Calculations on double perovskite La2MgO6Ti (geometry: r2SCAN) with HSE06 yield a calculated band gap of 4.94 eV. With B3LYP, we obtain for hexagonal AsClHg3S4 (P63mc) (geometry: r2SCAN) (remark: it relaxed far from the starting structure) a calculated band gap of 2.68 eV. Measurements on it find a band gap of 2.41 eV (optical absorption). Calculations on FeSiO3 (Pbca) with revPBE+D3 (remark: D3 may have made this false; it relaxed far from the starting structure) yield a calculated band gap of 0.24 eV. With BEEF-vdW, we obtain for monoclinic AsSe2Tl (P21/c) (remark: it relaxed far from the starting structure) a calculated band gap of 1.29 eV. With r2SCAN0, we obtain for monoclinic La2O7Ti2 a calculated band gap of 5.61 eV. When it is measured, the optical gap is 4.0 eV. Calculations on orthorhombic barium tin sulfide (BaSn2S5) (Pccn) with SCAN yield a calculated band gap of 1.98 eV. Experiment gives BaSn2S5 (orthorhombic) a band gap of 2.35 eV (single crystal, approximate value). With HSE06, we obtain for monoclinic HgS8Sb4 (C2/c) (r2SCAN+rVV10 optimized structure) a calculated band gap of 1.74 eV. Experiment gives it a band gap of 1.68 eV (powder, diffuse reflectance absorption edge). With HSE06, we obtain for orthorhombic cesium mercury tin sulfide (Cs2HgSn3S8) (P212121) a calculated band gap of 2.92 eV. Experimentally, it has a band gap of 2.72 eV (orthorhombic). With an optimally tuned hybrid with spin-orbit coupling, we obtain for hexagonal O6RbScSe2 (P63mc) (geometry: r2SCAN) a calculated band gap of 7.26 eV. Measurements on it find an optical gap of 4.9 eV (298 K, UV-vis diffuse reflectance). Calculations on ilmenite NiO3Ti with HSEsol yield a calculated band gap of 4.24 eV. Calculations on trigonal zinc indium sulfide (Zn3In2S6) (P3m1) with r2SCAN yield a calculated band gap of 0.25 eV. When it is measured, the band gap is 2.8 eV (optical absorption). Calculations on trigonal europium magnesium antimonide (EuMg2Sb2) (P-3m1) with r2SCAN0 yield a calculated band gap of 2.02 eV. With HSE06, we obtain for orthorhombic potassium niobium sulfide (K4Nb2S11) (Pca21) (r2SCAN+rVV10 optimized structure) a calculated band gap of 2.28 eV. With optB86b-vdW, we obtain for tetragonal Ag2KPS4 (I-42m) a calculated band gap of 1.00 eV. Experiment gives it a band gap of 2.92 eV (powder, optical absorption edge). With r2SCAN-L, we obtain for AuI (P42/ncm) a calculated band gap of 1.95 eV. Calculations on monoclinic As2Zn with PBE0 yield a calculated band gap of 1.52 eV. Experimentally, it has a band gap of 1.05 eV (monoclinic, exciton optical spectroscopy).